Simulation summary

Q: What does PBE+D3(BJ) give for a neutral vacant sulfur site in Pt1 S2 Se2 Ta1 [P-3m1] (24-atom simulation cell)?
A: The DOS near EF (about ±0.4 eV) is 0.405 states/eV per atom.

Task: estimate the PET-OMat-S (machine-learned potential) result for Au3 S2 Se4 Y3 [R3].
Answer: VRH shear modulus G 12.79 GPa, E_VRH 34.52 GPa, maximum zone-centre phonon frequency ω_max of the modelled cell 277.2 cm^-1, excess enthalpy over a mechanical mixture of P3m1 AuYS2 and P3m1 AuYSe2 -32.55 meV/atom, ν (Hill average) 0.349 and longitudinal wave speed cL in a polycrystal 2.934 km/s

Task: estimate the MACE-MPA-0 (machine-learned potential) result for ordered HfNiSi0.25Ge0.75 [P-43m].
Answer: bulk modulus B0 153 GPa

Task: estimate the DFT-PBEsol result for Zn substituting for Si (next to 4 Ge, 4 Mo, 1 Si and 1 W) in WMoGeSi3 [P4mm] (under +2% of biaxial strain in the (001) plane, 16.7% Zn).
Answer: DOS near EF (about ±0.4 eV) 0.373 states/eV per atom

Q: What does DFT-PBE give for a neutral Hf vacancy in HfGeO4 [I41/a] (24-atom cell)?
A: The net spin magnetisation per cell is 4 μB and the largest on-site spin moment is 0.669 μB.

Task: estimate the DFT-PBE result for a (110) film of Fe1 Ru1 (approx. thickness 8 Å, Os instead of the outermost Ru).
Answer: magnetic moment per atom 1.23 μB/atom

Experimentally, Al1 O4 Ta1 (C2/m) has a volume of 11.73 Å³/atom (diffraction).
Task: estimate the MACE-MPA-0 (machine-learned potential) result for Al1 O4 Ta1 [C2/m].
Answer: average volume per atom 12.2 Å3/atom

Task: estimate the DFT-PBE result for a (010)-oriented surface of Ba1 S1 Se1 [Cc] (7.4 Å thick film).
Answer: ⟨dNN⟩ 2.582 angstrom, film thickness measured between the outermost atomic centers 5.659 angstrom and shortest interatomic distance d_min 2.258 angstrom